Calculated properties

When unstrained LiNbO3 (R3c) is measured, the band gap is 4.19 eV (ultraviolet reflectivity). We ran DFT-HSE06 on ferroelectric LiNbO3 (+2.4% [0001]/[1-100] shear strain) and found that its theoretical band gap is 5.0 eV.
Measurements on CdTe (F-43m) find a highest zone-centre phonon of 141 cm⁻¹ (Raman scattering). When wurtzite CdTe in P6_3mc, no. 186 is calculated with DFT-HSE06 (remark: without LO-TO splitting), the top optical phonon is 142 cm-1.
When Na2CaHfTe4 in P2/m, no. 10 ((001) biaxial strain, ε = -2.4%) is calculated with DFT-HSE06, the longest distance from Te to its first shell of neighbours is 3.303 Å and the strain normal to the (001) plane is 1.802 %.
When PbMg3SeTe3 in Pmm2, no. 25 is calculated with DFT (LDA), the volume is 34 Å³/atom.
When Hf2PtS5Se in P3m1, no. 156 (+2% uniaxial strain parallel to [1-100]) is calculated with DD-RSH-CAM, the theoretical smallest direct gap is 2.105 eV.
We ran DFT-r2SCAN on K2Cd2OSe2 in C2/m, no. 12 ((010) biaxial strain, ε = +3%) (remark: without LO-TO splitting) and found that its top optical phonon is 546 cm-1.
We ran DFT-r2SCAN on NaBC in P6_3/mmc, no. 194 ((0001) biaxial strain, ε = +3%) and found that its lattice constant a is 2.891 Å, its lattice constant c is 8.298 Å, its density is 2.533 g/cm³, its mean distance to the nearest neighbour is 2.000 Å, its shortest distance from C to its first shell of neighbours is 1.669 Å and its longest distance from C to its first shell of neighbours is 1.669 Å.
We ran PET-OMAD-S (machine-learned potential) on Mo4N3 in Cmmm (remark: without LO-TO splitting) and found that its top optical phonon is 636 cm-1.
When TiAlSe in P4/nmm, no. 129 (lattice parameters set to ZrAlSe values) is calculated with DFT-HSE06, the theoretical band gap is 0.0 eV.
When Cd2GeS4 in I-4 (on the lattice of Cd2GeSe4) is calculated with DFT-HSE06 (remark: without LO-TO splitting), the top optical phonon is 360 cm-1.
We ran LDA (VWN) on NbIr3 in Pm-3m, no. 221 ((001) biaxial strain, ε = +0.75%) and found that its density of states within about 0.2 eV of the Fermi level is 0.414 states/eV per atom and its mean Fermi velocity is 5.970 10⁵ m/s.
We ran DFT-r2SCAN on Sc3C2 in P-3m1, no. 164 (remark: doubtful) and found that its Drude plasma energy (along c) is 0.323 eV and its resistivity times mean free path, ρλ (along c) is 1106 10⁻¹⁶ Ω m².
When HgPbSnSe3 in P3m1, no. 156 is calculated with DFT (LDA), the density of states within about 0.2 eV of the Fermi level is 0.148 states/eV per atom.
When La2Ag3AuSi4 in C222, no. 21 is calculated with DFT-HSE06, the volume is 20 Å³/atom.
We ran MACE-MPA-0 (machine-learned potential) on Y4AgZn in P4/mmm and found that its shear modulus (Hill average) is 24.83 GPa, its Young's modulus (Hill average) is 63.77 GPa, its elastic constant C11 is 80.62 GPa, its elastic constant C12 is 30.11 GPa, its elastic constant C13 is 38.48 GPa and its elastic constant C33 is 68.19 GPa.
We ran EAM (force field) on PdPt in C2/m, no. 12 and found that its volume is 15 Å³/atom.